crystal  symmetry  case  functional  remark  calculated band-gap energy [eV]  experiment
Y-Pd-Cu-Zn compound Y4PdCu2Zn  R-3m, rhombohedral  (11-20) slab, 9.8 Å film  PBEsol  -  0.00  -
CoPdAu2Ni3  Imm2  -  HSE06  -  0.00  -
Nb3Au  P4/mmm  (110) surface, 4.8 Å film  HISS  -  0.00  bulk Nb3Au (phase not stated): band gap = 0 eV (a metal, no gap)
stannite-type CdCu2SiTe4(100) surface  -  15.2 Å film  rVV10  -  0.58  -
Y-Sc-Ni compound YSc2Ni3  P4/mmm, tetragonal  (110) slab, 9.0 Å film  HSE12s  -  0.00  -
Sr-Ag compound Sr4Ag  Fdd2, orthorhombic  (110) slab, 10.4 Å film  MS-PBEl  -  0.00  -
KCeSe4  P4/nbm  -  HSE06  doubtful  1.49  band gap = 1.54 eV (UV-vis reflectance)
La-Ru compound LaRu  P6_3/mmc, hexagonal  (11-20) slab, 4.9 Å film  HISS  -  0.00  -
Ti4Ru5Ga  P4/mmm  (110) surface, 8.6 Å film  HSE06  -  0.00  -
AgMnO4  P21/c  (010) surface, 8.3 Å film  HSE12s  -  1.72  -
Sr-Mg-Rh compound SrMg2Rh2  P4/mbm, tetragonal  (100) slab, 11.6 Å film  HISS  -  0.00  -
TaMn2Ge (tantalum manganese germanide)  Fm-3m, cubic  (110) slab, 6.2 Å film  HSE06  -  0.00  -